Crystal  Space group  Case  Method  Remark  Result  measured
monoclinic titanium aluminide  C2/m  -  PBEsol  -  formation energy -0.4 eV/atom  TiAl (P4/mmm): formation enthalpy = -75.32 kJ/mol
trigonal Ga2In2SSe3  P3m1  substitutional germanium impurity at the gallium site (Ge_Ga) (next to 1 Ga and 3 Se), 1-in-8 replacement  LDA  doubtful: the moment doesn't fit the electron count, so bands are partly filled on this k-mesh  total spin moment per cell 0.549 μB; maximum site-projected spin moment 0.104 μB  -
hexagonal diamond silicon  -  -  LDA  -  a-axis length 3.805 Å; c 6.294 Å; mass density 2.363 g/cm³; average nearest-neighbor distance 2.336 Å; smallest separation between two non-hydrogen atoms 2.336 Å  a = 3.8, c = 6.28 Å (δ, hP4, metastable, decompressed from β-Si); Si (Fd-3m): density = 2.33 g/cm³ (bulk)
NaZnP  P4/nmm  (100) surface, 12.0 Å film  SevenNet-l3i5+D3(BJ) (machine-learned potential)  -  specific surface energy 0.7 J/m^2  -
trigonal AlGaCu2O4  P-3m1  (11-20) facet, d_slab = 4.4 Å  PBEsol  -  VBM depth below vacuum 4.7 eV  -
hexagonal manganese diboride  P6/mmm  -  PBEsol  -  near-Fermi-level density of states (DOS, window half-width ≈ 0.4 eV) 0.270 states/eV per atom; maximum site-projected spin moment 2.177 μB  ordered moment = 2.6 μB (for Mn, 77 K)
monoclinic chromium(III) chloride  -  freestanding sheet, 1L  vdW-DF  doubtful  electron effective mass m* 8.62 m_e  -
tetragonal Al4ZnCu  I422  substitutional cadmium impurity at the copper site (Cd_Cu), 1-in-4 replacement  RPBE  -  near-Fermi-level density of states (DOS, window half-width ≈ 0.4 eV) 0.280 states/eV per atom  -
RuIr5  C2/m  (010) surface, 4.0 Å film  LDA  -  specific surface energy 3.5 J/m^2  -
CoFe3  P4/mmm  -  PBE  -  net spin moment 2.3 Bohr magnetons per atom  Fe0.75Co0.25 (alloy, Im-3m): saturation moment per atom = 2.45 μB (magnetization)
monoclinic Pt3Se4Te2  C2/m  (010) facet, d_slab = 3.9 Å  LDA  -  near-Fermi-level density of states (DOS, window half-width ≈ 0.2 eV) 0.240 states/eV per atom  -
rhombohedral SnIn3Au2  R-3m  -  vdW-DF-C09  doubtful: it includes the strain energy of another functional's geometry  formation energy -0.1 eV/atom  -
trigonal tellurium  P3_121  (0001) facet, d_slab = 6.0 Å  PBE+D3(BJ)  -  computed Eg^dir 0.974 eV  bulk Te (P3121): band gap = 0.33 eV (0 K)
calcium monosilicide  -  (001) slab, approximately 10 Å thick, with Sr on the outermost Ca sites  PBE  doubtful  near-Fermi-level density of states (DOS, window half-width ≈ 0.2 eV) 0.264 states/eV per atom  -
orthorhombic Pd2GeSi  Pmn2_1  (100) facet, d_slab = 6.9 Å  PBE  -  vacuum work function 4.3 eV  -
HfVO4  Pmn21  neutral V-on-Hf antisite, 24-atom cell  AM05  -  total spin moment per cell 5 μB; maximum site-projected spin moment 0.908 μB  -
trigonal Sn6CuAu5  P-3m1  (10-10) facet, d_slab = 7.5 Å  SevenNet-l3i5 (machine-learned potential)  -  specific surface energy 0.4 J/m^2  -
cubic SnHgNa2  F-43m  neutral tin-site vacancy (V_Sn), 32-atom supercell, referenced to the pure elements  PET-OMAD-S (machine-learned potential)  -  defect formation energy 0.6 eV  -
orthorhombic Si4C3Ge  Pmm2  substitutional aluminum impurity at the silicon site (Al_Si) (next to 2 C), 1-in-16 replacement  PBEsol  -  substitutional energy -1.0 eV  -
tetragonal Pb3SnGe4  I-42m  -  PBE  -  computed VBM–CBM gap 0.0 eV  -
Li4PdCdIn2  R3m  neutral Cd-on-Li antisite (site 2 of 4), 32-atom cell  PBE  -  average displacement of first-nearest-neighbor atoms away from the defect site 0.026 Å; maximum change in position of a host atom 0.062 Å  -
CoNiGeSi  Pmc21  (010) surface, 17.4 Å film  PBEsol  -  vacuum work function 4.4 eV  -
hexagonal Cd3Se2Te  P6_3mc  (10-10) facet, d_slab = 7.6 Å  HSE06@PBE  -  electron affinity (EA) 4.1 eV  -
orthorhombic Al3InCu2  Fmm2  (110) facet, d_slab = 4.3 Å  PBEsol  -  average nearest-neighbor distance 2.515 Å; geometric slab thickness excluding atomic radii 3.219 Å; shortest interatomic distance 2.427 Å  -